Calculated properties

| crystal | space group | functional | result | expt. |
|---|---|---|---|---|
| Ca(O2)2 (calcium superoxide) | I4/mmm | r²SCAN | density 2.68 g/cm³; energy above competing phases 131 meV/atom; cohesive energy 3.86 eV/atom; states at Fermi level 0.22 per eV per atom | - |
| NiAs-type iron monosulfide | - | r²SCAN | volume 15.0 Å³ per atom | volume = 14.81 Å³/atom (diffraction) |
| Rb2SiBrF5 | Pnma | r²SCAN+rVV10 | volume 18.7 Å³ per atom | - |
| AuRbTe | Pmma | HSE | calculated band gap 1.96 eV | - |